When BeMn₃Te₄ [#156] is calculated with r²SCAN (remark: not the ground state), the average volume per atom is 29.9 Å3/atom.
When CaPtMnSi₂ [#119] is calculated with GGA-PBEsol, the average volume per atom is 16.2 Å3/atom.
When Sc₂PBi [#194] (pressure: 2 GPa) is calculated with MACE-MPA-0 (machine-learned potential), the average volume per atom is 21.9 Å3/atom.
When CoMo₃ [#71] is calculated with HSE06, the average volume per atom is 14.7 Å3/atom.
When Al4PN3 [Pm-3m] is calculated with AFQMC, the average volume per atom is 10.5 Å3/atom.
When La₂Au₄Zn₂GaSn [#21] is calculated with HSE03, the average volume per atom is 22.0 Å3/atom.
When TaVPt₂Al₂ [#115] is calculated with optB88-vdW, the average volume per atom is 17.8 Å3/atom.
We ran MACE-MPA-0 (machine-learned potential) on Ca₄Sn₂SeS₇ [#6] and found that its average volume per atom is 23.7 Å3/atom.
When Cs2AcLaSe3S [Pm] is calculated with GGA-PBEsol, the average volume per atom is 35.3 Å3/atom.
We ran HISS on Ba₂SrCu₆Ga₃ [#12] and found that its average volume per atom is 22.5 Å3/atom.
When HgRhF₆ [#148] is calculated with r²SCAN, the average volume per atom is 14.0 Å3/atom.
We ran PET-OMat-S (machine-learned potential) on Ga₂AlAsSb₂ [#156] (uniaxially strained by +2.25% along [0001]) and found that its average volume per atom is 28.5 Å3/atom.
When WN [Pm-3m] is calculated with optPBE-vdW, the average volume per atom is 11.8 Å3/atom. Experiment gives WN (P-6m2) a volume of 10.23 Å³/atom (diffraction).
We ran AM05 on Y₃Te₂Se [#164] and found that its average volume per atom is 26.4 Å3/atom.
We ran MACE-MPA-0 (machine-learned potential) on LaIrH₆ [#166] (biaxial ε∥ = +1.2%, (112̄0) plane) and found that its average volume per atom is 9.7 Å3/atom.
We ran GGA-PBEsol on TiNbNi2Zn2 [P-3m1] (+1% uniaxial strain along [1-100]) and found that its average volume per atom is 13.2 Å3/atom.
We ran r2SCAN+D3(BJ) on NbSn₃S₈ [#164] (pressure: 0.5 GPa) and found that its average volume per atom is 22.2 Å3/atom.
When Ti₃Pt₃GeSi₂ [#44] is calculated with r²SCAN, the average volume per atom is 17.1 Å3/atom.
We ran PET-MAD-S 1.6 (machine-learned potential) on Bi₂O₂Te [#139] (uniaxially strained by +1% along [001]) and found that its average volume per atom is 20.4 Å3/atom.
When BaMg [#63] is calculated with HSE06 (remark: doubtful: it relaxed to a cell whose proportions differ from the given one's by over 8%), the average volume per atom is 44.7 Å3/atom.
When Na₂MnSnS₄ [#82] (biaxial ε∥ = +1%, (001) plane) is calculated with PET-OMat-S (machine-learned potential), the average volume per atom is 26.0 Å3/atom.
We ran GGA-PBEsol on Pb₂CaMoO₆ [#12] and found that its average volume per atom is 13.9 Å3/atom.
We ran HSE06 on Fe₆AlGaSi₄ [#139] (uniaxially strained by +3% along [001]) and found that its average volume per atom is 10.6 Å3/atom.
When RhPtCuAl [#47] is calculated with AM05, the average volume per atom is 13.1 Å3/atom.
When Ti4CN3 [R-3m] is calculated with PET-OMAD-S (machine-learned potential), the average volume per atom is 9.4 Å3/atom.
When IrRuGe₄ [#123] is calculated with HSE06, the average volume per atom is 16.9 Å3/atom.
We ran rVV10 on HfTaPtSe₆ [#156] and found that its average volume per atom is 23.8 Å3/atom.
We ran PET-OMat-S+D3(BJ) (machine-learned potential) on HfZrSnSe₆ [#149] (biaxial ε∥ = -1.5%, (0001) plane) and found that its average volume per atom is 24.5 Å3/atom.
We ran r²SCAN on Sc4InYN6 [C2/m] and found that its average volume per atom is 12.2 Å3/atom.
We ran PBEsol+D3(BJ) on Bi₄Sb₂Se₃ [#164] and found that its average volume per atom is 28.0 Å3/atom.
We ran MS-B86bl on In₂BiSe [#166] and found that its average volume per atom is 27.9 Å3/atom.
We ran GGA-PBEsol on CaZn₃O₄ [#115] and found that its average volume per atom is 12.9 Å3/atom.